PET-OMat-S (machine-learned potential) run on Ni2CN (space group P4/mmm, #123) finished: enthalpy of formation = 0.82 eV per atom
DFT-PBEsol run on C (carbon) (space group Fd-3m, #227) finished: cell volume per atom = 5.6 Å^3/atom [lab value: volume = 5.67 Å³/atom (303 K, diffraction)]
DFT (LDA) run on SnGeO4 (space group Cmmm), +1% biaxial strain in the (001) plane finished: minimum optical phonon frequency ω_min at the Γ point (imaginary modes negative) = 112.6 cm-1
DFT-PBE run on ordered Mg0.5Cd0.5Co2O3 (space group P3m1, #156) finished: highest spin magnetic moment among all atomic sites = 2.546 μB
DFT-PBE run on ordered Ta0.75Nb0.25NO (space group Cm, #8), -3% isotropic strain within the (100) plane (remark: doubtful) finished: hole conductivity effective mass (directional harmonic mean) = 1.188 m_0
DFT-PBEsol run on PbSiC2 (space group P3m1, #156) finished: lattice parameter a = 3.385 Å, unit-cell parameter c = 11.28 Å, crystal density = 7.695 g/cm^3, mean nearest-neighbor separation = 2.002 Å
DFT-PBE run on Mg2SiO4 (space group C2/m), at 7.5 GPa finished: calculated minimum direct band gap = 4.947 eV [lab value: Mg2SiO4 (forsterite, Pnma) at ambient pressure: band gap = 8.8 eV (298 K, approximate value)]
BLYP run on Ta2O5 (tantala) (space group Pmm2, #25), -3.6% [010] uniaxial strain finished: calculated bandgap = 2.27 eV [lab value: unstrained Ta2O5 (Amm2): band gap = 4.0 eV (powder, diffuse reflectance)]
vdW-DF run on NaLiBi2O6 (space group R3) (remark: doubtful: it includes the strain energy of another functional's geometry) finished: enthalpy of formation = -1.12 eV per atom
DFT-PBE run on Ba2HfPbO6 (space group P4/mmm), +2.4% uniaxial strain along [001], other dimensions held finished: energy difference ΔE with respect to the unstrained lattice = 5.985 meV per atom, applied uniaxial stress (σ > 0 for tension) = 4.788 GPa
DFT-PBEsol run on La2ScCoO6 (space group P4/mmm), at 3 GPa finished: cell volume per atom = 11.7 Å^3/atom
r²SCAN+D3(BJ) run on HfPtTi (space group Pnma, #62), 10 GPa finished: cell volume per atom = 17.2 Å^3/atom
DFT-PBEsol run on ordered SrHf0.5Ti0.5O3 (space group P4/mmm, #123), -2% [100] uniaxial strain finished: cell volume per atom = 12.7 Å^3/atom
WC run on MoS2 (molybdenum disulphide), atomically thin sheet, uniaxial ΔL/L0 = +1.5% along the in-plane direction orthogonal to a shortest lattice vector (remark: without LO-TO splitting) finished: ω_max(Γ) = 467 cm-1
DFT-HSE06 run on CuBr2 (copper(II) bromide) (space group P-3m1, #164) finished: highest spin magnetic moment among all atomic sites = 0.412 μB [lab value: CuBr2 (C2/m): ordered moment = 0.39 μB (for Cu, 1.8 K, neutron powder diffraction)]
HSE06@PBE run on GeSi2O6 (space group C2), +2% uniaxial strain along [001] finished: calculated bandgap = 6.44 eV